Simulation summary

According to r2SCAN, 4H-SiC has a V/N of 10.3 Å³ per atom. When SiC (51-layer polytype, R3m) is measured, the volume is 10.34 Å³/atom (diffraction).
According to r2SCAN, SmNi2Sn2 [P21/m] has a V/N of 19.4 Å³ per atom.